Q: What does r2SCAN give for a (0 0 1)-oriented surface of TiW in P2₁/m, no. 11 (film 5.1 angstroms in thickness)?
A: The E_vac − E_F is 3.42 eV.

Q: What does rSCAN give for a (1 1 0)-oriented surface of zinc-blende MgSe in F4̄3m, no. 216 (film 10.5 angstroms in thickness)?
A: The conduction band minimum below the vacuum level is 3.19 eV.

Q: What does PBE give for a neutral Cu-on-S antisite in famatinite Cu3SbS4 in I-42m (32-atom cell, from the pure elements)?
A: The formation enthalpy is 1.61 eV.

Q: What does PBE give for a (1 0 0)-oriented surface of AgCuNiSn in Pmn2₁, no. 31 (film 8.7 angstroms in thickness) (remark: doubtful: it includes the strain energy of another functional's geometry)?
A: The surface formation energy is 0.81 J/m2.

Q: What does LDA give for a neutral Mg vacancy (V_Mg) (site 3 of 4) in MgZnO₂ in P3m1, no. 156 (48-atom cell, μ_i = μ_i(pure element))?
A: The formation enthalpy is 9.20 eV.

Q: What does r2SCAN+D3(BJ) give for Bi3SbS2TeSe3 in Cm?
A: The reciprocal of the direction-averaged inverse hole effective mass is 0.299 mₑ and the ΔH_mix relative to Bi₃SbS₂Te₄ (Cm) and Bi₃SbS₂Se₄ (Cm) is -10.57 meV/atom.

Q: What does PBE0@PBE give for InGaN₂ in I4̄2d, no. 122?
A: The calculated bandgap energy is 1.86 eV.
Experimentally, In0.5Ga0.5N (alloy, wurtzite, P63mc) has a band gap of 1.75 eV (film, 295 K, optical absorption).

Task: estimate the PBEsol result for a (112̄0)-oriented surface of α-GeTe in R3m, no. 160 (film 6.2 angstroms in thickness).
Answer: ionization potential 4.77 eV

Task: estimate the SCAN result for a film with its surfaces parallel to the (001) planes of AlTaO₄ (thickness ≈ 10 Å, Se substituted for the outermost O).
Answer: conduction band minimum below the vacuum level 4.89 eV

Task: estimate the PBE result for the neutral N self-interstitial (Nᵢ) in ZrHf₂N₄ in Pm, no. 6 (28-atom cell, μ_i = μ_i(pure element)).
Answer: formation enthalpy 1.80 eV

Q: What does LDA give for a (0 0 1)-oriented surface of alpha-cristobalite GeO₂ (film 11.0 angstroms in thickness)?
A: The ionization potential is 8.09 eV.

Task: estimate the GLLB-SC result for a (0 0 1)-oriented surface of Al₄GeO₈ in C2/m, no. 12 (film 22.7 angstroms in thickness).
Answer: calculated minimum direct energy gap 4.683 eV

Q: What does r2SCAN give for a (112̄0)-oriented surface of Ga₂AlAs₃ in P3m1, no. 156 (film 6.1 angstroms in thickness) (remark: doubtful: it includes the strain energy of another functional's geometry)?
A: The surface formation energy is 0.81 J/m2.

Q: What does PBE give for bcc Au?
A: The mean carrier speed at the Fermi energy is 16.90 10⁵ m/s.

Task: estimate the PBE+D3 result for Al2S3 in R-3c.
Answer: calculated bandgap energy 2.44 eV
In experiments on Al2S3 (P61), the band gap is 4.1 eV.

Task: estimate the r2SCAN result for substitutional Si on the P site (Si_P) in cubic BP (1-in-27 replacement) (remark: doubtful: the moment doesn't fit the electron count, so bands are partly filled on this k-mesh).
Answer: calculated widest band gap in the vicinity of the Fermi level 1.274 eV and calculated energy of the lowest unoccupied state relative to the highest occupied state 0.000 eV
In the lab, undoped BP (F-43m) shows a band gap of 2.1 eV.

Task: estimate the MEAM (force field) result for a (0 0 1)-oriented surface of Co in Fm3̄m, no. 225 (film 19.4 angstroms in thickness).
Answer: surface formation energy 2.28 J/m2
As measured, Co (Fm-3m) has a mean surface energy of 2.282 J/m² (high temperature, near melting point).

Q: What does PBE+D3(BJ) give for B substituting for C in a sheet of C (1 in 32) (remark: doubtful: the moment doesn't fit the electron count, so bands are partly filled on this k-mesh)?
A: The net magnetic moment of the simulation cell (spin only) is 0.556 Bohr magnetons and the max. atomic spin moment m_s is 0.077 Bohr magnetons.

Task: estimate the PBE result for a (112̄0)-oriented surface of Cd₂Be₂S₃Te in P3m1, no. 156 (film 5.9 angstroms in thickness).
Answer: ionization potential 5.63 eV

Task: estimate the PBE+D3(BJ) result for a 2D sheet of InS in R3m, no. 160 (number of layers: 1).
Answer: calculated minimum direct energy gap 1.942 eV
When bulk InS (orthorhombic, Pnnm) is measured, the smallest direct gap is 2.58 eV (single crystal, 10 K, optical absorption).

Task: estimate the PBEsol result for a (1 1 0)-oriented surface of tetragonal AgGaS₂ (film 10.0 angstroms in thickness).
Answer: ionization potential 5.97 eV

Task: estimate the LDA result for a sheet of HfSSe in Cm (1 layer) (remark: doubtful: it includes the strain energy of another functional's geometry).
Answer: ΔE_f -1.46 eV/atom

Task: estimate the rev-vdW-DF2 result for a neutral Mo vacancy (V_Mo) (site 3 of 3) in WMo₃Te₈ in Pmm2, no. 25 (supercell of 24 atoms).
Answer: average outward breathing displacement of the defect's nearest neighbours -0.077 Å and greatest distance moved by any host atom 0.247 Å

Q: What does r2SCAN give for a sheet of Ga6Te2SSe3 (remark: doubtful)?
A: The conduction band minimum below the vacuum level is 3.66 eV.